Calculated properties

At the PBE0 level, Pd2SnZr [Fm-3m] shows a cell volume per atom of 17.8 Å^3/atom.

At the r2SCAN+D4 level, I6Pb5S2 [C2/m] shows an E_f of -0.73 eV atom⁻¹.

At the LDA level, zinc-blende AlP [F-43m] (remark: of the electrons alone, at long wavelengths) shows a refr. index of 2.89 and a double refraction of 0.000. When AlP (F-43m) is measured, the refractive index is 3 (zincblende, 298 K).

At the AM05 level, C15 Al2Ce shows an E_f of -0.43 eV atom⁻¹. In experiments on it, the formation enthalpy is -175.73 kJ/mol (298 K).

At the r2SCAN level, calcite-type CCoO3 shows an E_f of -1.38 eV atom⁻¹. Measurements on it find a formation enthalpy of -713 kJ/mol (298 K).

According to revPBE, Cs2Se8Sn3Zn [P212121] (remark: it relaxed far from the starting structure) has a lattice parameter a of 8.073 angstrom, a cell length b of 14.984 angstrom and a length of lattice vector c of 19.299 angstrom. In experiments on Cs2Se8Sn3Zn (P212121), a = 7.815, b = 12.653, c = 18.375 Å (293 K, diffraction, on the paper's own axes).

According to PBE0, rocksalt ClRb has a calculated energy gap of 6.93 eV. In the lab, it shows a band gap of 8.5 eV (NaCl structure).

According to r2SCAN+rVV10, B11 TiAg [P4/nmm] has an E_coh of 4.10 eV atom⁻¹.